First-principles data

| compound | space group | case | theory | remark | result | expt. |
|---|---|---|---|---|---|---|
| hexagonal TaSi2C3 | P63mc | - | PBEsol | - | atomic volume 11.5 Å³/atom | - |
| Cu2CdSiS4 | Pmn21 | at 5 GPa | PBEsol+D3(BJ) | - | calculated band-gap energy 1.22 eV | Cu2CdSiS4 (wurtz-stannite, Pmn21) at ambient pressure: band gap = 2.45 eV (300 K, indirect) |
| cubic SrBaCsFrF6 | F-43m | - | AM05 | - | me* 0.45 m_e | - |
| trigonal barium disilicide | P-3m1 | uniaxial ε_[0001] = +2.4%, ε⊥ = 0 | HSE06 | without LO-TO splitting | highest Γ-point phonon frequency 407 1/cm | BaSi2 (orthorhombic, Pnma): highest zone-centre phonon = 486 cm⁻¹ (film, Raman microscopy) |